First-principles data

TiFeCoGe (space group F-43m) (on the lattice of CrFeCoGe) was studied in PBEsol, where its magnetization M equals 0.25 μ_B/atom.
Within r2SCAN, trigonal FeBaSbO$_6$ (space group P312, no. 149) (ferromagnetic order) is found to have a magnetization M of 0.33 μ_B/atom.
MnAl3 (space group P42/mnm) (+1.6% biaxial strain in the (001) plane) was studied in BLYP, where its magnetization M equals 0.24 μ_B/atom.
tetragonal SnZn$_2$Co$_4$Fe (space group P4/mmm, no. 123) was studied in LDA, where its magnetization M equals 0.60 μ_B/atom.
hexagonal iron(II) oxide (space group P6$_3$/mmc, no. 194) (parallel spin alignment) was studied in LDA+U, where its magnetization M equals 2.01 μ_B/atom.
Within PBEsol+SOC, monoclinic ferrous pyrophosphate (space group P2$_1$/c, no. 14) is found to have a magnetization M of 0.73 μ_B/atom.
Within LDA, trigonal Al$_4$Fe$_3$Mn$_2$ (space group P$\bar{3}$m1, no. 164) (under an applied pressure of 12 GPa) is found to have a magnetization M of 0.50 μ_B/atom.
Within HSE06, rhombohedral Mn$_3$VSe$_6$ (space group R$\bar{3}$, no. 148) (biaxial ε$_∥$ = +1.6%, (0001) plane) is found to have a magnetization M of 1.40 μ_B/atom.
rhombohedral NiCo (space group R$\bar{3}$m, no. 166) (under an applied pressure of 9 GPa) was studied in PBEsol, where its magnetization M equals 1.12 μ_B/atom. As measured, NiCo (alloy, Fm-3m) at ambient pressure has a saturation moment per atom of 1.235 μB (magnetic induction).
Within PBEsol, hexagonal Ir$_3$PuB$_2$ (space group P6/mmm, no. 191) (biaxial ε$_∥$ = +0.8%, (0001) plane) is found to have a magnetization M of 0.86 μ_B/atom.
trigonal MnEu$_2$H$_6$ (space group P$\bar{3}$m1, no. 164) (constrained to the Eu$_2$MgH$_6$ lattice) was studied in HSE06, where its magnetization M equals 1.67 μ_B/atom.
Within HSE06, Co5Ni3Pd2 (space group Amm2) is found to have a magnetization M of 1.32 μ_B/atom.
Within HSE06, hexagonal GdCsS$_2$ (space group P6$_3$/mmc, no. 194) is found to have a magnetization M of 1.75 μ_B/atom.
Rh2Ni3 (space group I4/mmm) was studied in r2SCAN+SOC, where its magnetization M equals 0.85 μ_B/atom.
Within HSE06, monoclinic Co$_2$Ru$_5$ (space group C2/m, no. 12) (parallel spin alignment) is found to have a magnetization M of 0.62 μ_B/atom.
Within r2SCAN, tetragonal NiPt$_3$ (space group P4/mmm, no. 123) (-0.8% [001] uniaxial strain) is found to have a magnetization M of 0.50 μ_B/atom.
tetragonal Rh$_2$PuSi$_2$ (space group I4/mmm, no. 139) (biaxial ε$_∥$ = +3%, (100) plane) was studied in TASK (remark: not the ground state), where its magnetization M equals 1.16 μ_B/atom.
monoclinic FeCsI$_2$Br (space group C2/m, no. 12) (parallel spin alignment) was studied in r2SCAN, where its magnetization M equals 0.80 μ_B/atom.
Within r2SCAN, rhombohedral CoRh$_4$Si$_2$ (space group R$\bar{3}$m, no. 166) (up-up-down spin configuration) is found to have a magnetization M of 0.12 μ_B/atom.
trigonal Ga$_3$Mn$_2$ (space group P$\bar{3}$m1, no. 164) (biaxial ε$_∥$ = -3.6%, (0001) plane) was studied in MS2, where its magnetization M equals 0.69 μ_B/atom.
cubic PbFeBa$_2$O$_6$ (space group Fm$\bar{3}$m, no. 225) was studied in HSE06 (remark: not the ground state), where its magnetization M equals 0.40 μ_B/atom.
monoclinic C$_{26}$H$_{12}$Br$_4$FeO$_2$S$_{12}$ (space group C2/c, no. 15) (biaxial ε$_∥$ = +1%, (001) plane) was studied in rVV10, where its magnetization M equals 0.09 μ_B/atom.
Within vdW-DF-cx, rhombohedral MnLa$_2$CdO$_6$ (space group R$\bar{3}$, no. 148) (constrained to the MgLa$_2$MnO$_6$ lattice) is found to have a magnetization M of 0.30 μ_B/atom.
Within PBEsol, monoclinic Ti$_2$Si$_2$O$_7$ (space group C2/m, no. 12) (+2.25% [010] uniaxial strain) is found to have a magnetization M of 0.18 μ_B/atom.
cubic cobalt (space group P4$_1$32, no. 213) (biaxial ε$_∥$ = -2.4%, (001) plane) was studied in r2SCAN, where its magnetization M equals 1.76 μ_B/atom. Experimentally, unstrained Co (P63/mmc) has a saturation moment per atom of 1.72 μB (bulk).
tetragonal ordered Hf$_{0.5}$Zr$_{0.5}$TiVRu (space group P$\bar{4}$m2, no. 115) was studied in r2SCAN, where its magnetization M equals 0.00 μ_B/atom.
Within PBEsol+U, monoclinic Fe$_2$K$_6$O$_5$ (space group Cm, no. 8) (-0.8% [001] uniaxial strain) is found to have a magnetization M of 0.00 μ_B/atom.
cubic Co$_2$Mg (space group Fd$\bar{3}$m, no. 227) (parallel spin alignment) was studied in PBEsol, where its magnetization M equals 0.92 μ_B/atom.
Within PBEsol, NiTiO3 (space group R32) (remark: not the ground state) is found to have a magnetization M of 0.40 μ_B/atom. Experimentally, NiTiO3 (R-3) has a saturation moment per atom of 0.446 μB (in a saturating field, 1.5 K, pulsed-field magnetisation).
NbAu6Ni (space group P4/mmm) was studied in r2SCAN (remark: doubtful: two programs disagree under PBEsol), where its magnetization M equals 0.00 μ_B/atom.
TiVPb2S8 (space group P-3m1) was studied in LDA, where its magnetization M equals 0.09 μ_B/atom.
rhombohedral SmSI (space group R$\bar{3}$m, no. 166) was studied in LDA (VWN), where its magnetization M equals 1.67 μ_B/atom.